Calculated properties

- Ag₂CuAsO₄ (I4̄): DFT (PBEsol) ΔHf -0.6 eV atom⁻¹
- LiInO₂ (R3̄m): DFT (PBEsol) shear modulus (VRH average) 48.62 GPa, Hill Young's modulus EH 126.0 GPa, single-crystal elastic constant C11 242.2 GPa, single-crystal elastic constant C12 84.49 GPa, single-crystal elastic constant C13 42.32 GPa
- SrCaMg₄Al₂Sn₂ (Amm2): HSE06 hybrid DFT volume 26 Å³/atom
- h-BN (P63/mmc), +2.4% biaxial strain in the (0001) plane: DFT-LDA volume 9 Å³/atom; vs measured: unstrained BN (P63/mmc): volume = 9.04 Å³/atom (diffraction)
- TiNbMoP3 (R3): DFT (PBEsol) volume 15 Å³/atom
- MgYCu₂ (Fm3̄m): PET-MAD-S 1.6 (machine-learned potential) B0 65 GPa
- Zr₅Sn₃O₁₆ (P1): DFT-LDA conduction-band effective mass 0.56 m_0
- LuCuSi (P6₃mc), under biaxial strain of +3% in the (0001) plane: r2SCAN meta-GGA (remark: without LO-TO splitting) top zone-centre optical mode 293 1/cm
- MgB₂SiN₄ (I4̄2m): MACE-MPA-0 (machine-learned potential) shear modulus (VRH average) 132.9 GPa, Hill Young's modulus EH 333.4 GPa, single-crystal elastic constant C11 336.9 GPa, single-crystal elastic constant C12 169.4 GPa, single-crystal elastic constant C13 165.0 GPa, single-crystal elastic constant C33 367.9 GPa
- HfNb₃Ru₂Zn₂ (I4mm): DFT (PBEsol) B0 179 GPa
- NbCrCo (Imma), under 12 GPa pressure: r2SCAN meta-GGA cell length a 4.598 angstrom, cell parameter along the b axis 4.843 angstrom, cell length c 6.717 angstrom, density 9.053 g/cm^3, nearest-neighbor distance averaged over all atoms 2.464 angstrom, shortest Cr nearest-neighbour distance 2.299 angstrom
- LaYLuAlO₆ (R3): HSE12s theoretical band-gap energy 6.4 eV
- kesterite Cu₂ZnGeTe₄, +1% uniaxial strain parallel to [100]: HISS+SOC theoretical lowest direct bandgap 0.965 eV, strain-induced change in total energy 0.416 meV atom⁻¹, σ_uniaxial (tensile > 0) 0.494 GPa
- Sn₃Ge₄C (P3m1), -1% uniaxial strain parallel to [0001]: HSE03 density of states within about 0.2 eV of the Fermi energy 0.093 states/eV per atom, strain-induced change in total energy 1.079 meV atom⁻¹, σ_uniaxial (tensile > 0) -1.480 GPa
- MnAu₅ (P6̄2m), shear strain of +4.5% between the [0001] and [11̄00] directions: r2SCAN meta-GGA (remark: without LO-TO splitting) top zone-centre optical mode 165 1/cm
- Cs₂Pd₂PtSe₄ (Fmmm), under biaxial strain of +0.75% in the (010) plane: HSE06 hybrid DFT theoretical lowest direct bandgap 2.129 eV
- Nb₃Pb (Cmcm): HSE06 hybrid DFT volume 19 Å³/atom; vs measured: Nb3Pb (Pm-3n): volume = 18.96 Å³/atom (diffraction)
- Au₃SF₂ (Immm), +0.8% uniaxial strain parallel to [100]: rVV10 (remark: without LO-TO splitting) top zone-centre optical mode 295 1/cm
- CaSc₂Ni₃ (P4/mmm): DFT (PBEsol) single-crystal elastic constant C33 140.6 GPa, single-crystal elastic constant C44 36.41 GPa, Poisson's ratio νH in the Hill approximation 0.316, longitudinal sound velocity vl (polycrystalline) 5.107 km/s, shear sound speed (polycrystalline) 2.650 km/s, θD from elastic constants 347.1 K
- Ba₂AuIn₃ (Cm), under biaxial strain of +3% in the (001) plane: DFT-LDA density of states within about 0.2 eV of the Fermi energy 0.711 states/eV per atom
- AlSbF₆ (C2/m): SevenNet-0 (machine-learned potential) volume 16 Å³/atom
- V₅Ni (P2/m), under biaxial strain of +1% in the (001) plane: HISS theoretical band-gap energy 0.0 eV
- Ta₃Zr₂CN₄ (P3m1): DFT-LDA density of states within about 0.2 eV of the Fermi energy 0.506 states/eV per atom
- CsK₃Te₂ (P4̄m2), lattice parameters set to CsK₃Se₂ values: B1WC theoretical band-gap energy 3.0 eV